Compound; Space group; System; Method; Remark; Atomic volume [Å³ per atom]; expt.
AgCu2Al; #6; +2.4% uniaxial strain along [010]; EAM (force field); -; 14.7; -
NaScTe2; P63/mmc; -; DFT-HSE06; -; 29.3; -
Cd5OTe4; #119; -3.6% uniaxial strain along [001]; SevenNet-0+D3(BJ) (machine-learned potential); doubtful: it relaxed to a cell whose proportions differ from the given one's by over 8%; 29.9; -
β-cristobalite SiO2; #122; -2.4% biaxial strain in the (100) plane; BKS (force field); -; 15.9; unstrained SiO2 (P3221): volume 12.56 Å³/atom (298 K, diffraction)